DFT results

| Crystal | Symmetry | Case | experiment | Theory | Remark | Maximum zone-center phonon frequency (no LO-TO splitting) [cm^-1] |
|---|---|---|---|---|---|---|
| ZnBeS2 | P-4m2 | - | - | PBEsol | without LO-TO splitting | 566 |
| B2 MgY | Pm-3m | - | - | optB88-vdW | without LO-TO splitting | 221 |
| Ba2NF | R-3m | - | - | PBEsol | without LO-TO splitting | 389 |
| rock-salt barium selenide | Fm-3m | - | highest zone-centre phonon 100 cm⁻¹ (infrared reflection TO mode) | PBEsol | without LO-TO splitting | 107 |
| CrB-type niobium monoboride | - | +1% uniaxial deformation along [010] | - | SevenNet-0 (machine-learned potential) | without LO-TO splitting | 574 |
| GeSSe | P3m1 | - | - | PET-OMat-S+D3(BJ) (machine-learned potential) | without LO-TO splitting | 347 |
| hexagonal sodium antimonide | P63/mmc | - | - | PBEsol | without LO-TO splitting | 197 |
| InAlPAs | P3m1 | - | - | PBEsol | without LO-TO splitting | 407 |
| carbon (C) | Fd-3m | (001) plane strained biaxially by +0.8% | unstrained C (diamond, Fd-3m): highest zone-centre phonon 1332 cm⁻¹ (single crystal, T2g, Raman) | PBEsol | without LO-TO splitting | 1297 |
| HfNbCN | P3m1 | - | - | PBEsol | without LO-TO splitting | 723 |
| MoTiTaP3 | P3m1 | - | - | PET-OMat-S (machine-learned potential) | without LO-TO splitting | 413 |
| AlB2-type niobium diboride | P6/mmm | +1% uniaxial deformation along [11-20] | - | PBEsol | without LO-TO splitting | 803 |
| TaHfSi | Ima2 | - | - | PBEsol | without LO-TO splitting | 396 |
| RuVWTa | F-43m | - | - | PBEsol | without LO-TO splitting | 276 |
| GaInSc2N4 | Cmmm | - | - | PBEsol | without LO-TO splitting | 628 |
| TiF2 | Fm-3m | - | - | PBEsol | without LO-TO splitting | 365 |
| Al5WTi2 | P4/mmm | - | - | PET-OMAD-S (machine-learned potential) | without LO-TO splitting | 339 |
| YLuO3 | P3m1 | - | - | PBEsol | without LO-TO splitting | 519 |
| AlIn2ScN4 | Cmmm | - | - | PBEsol | without LO-TO splitting | 645 |
| ditantalum silicide (Ta2Si) | I4/mcm | - | - | PET-OMAD-S (machine-learned potential) | without LO-TO splitting | 409 |
| Ta2B | P-3m1 | - | - | PBE | without LO-TO splitting | 636 |
| ZnMgSe2 | R-3m | - | - | PBE | without LO-TO splitting | 261 |
| BiInAu | P4/nmm | - | - | SevenNet-0 (machine-learned potential) | without LO-TO splitting | 107 |
| W2NbCN2 | P-6m2 | - | - | PBEsol | without LO-TO splitting | 703 |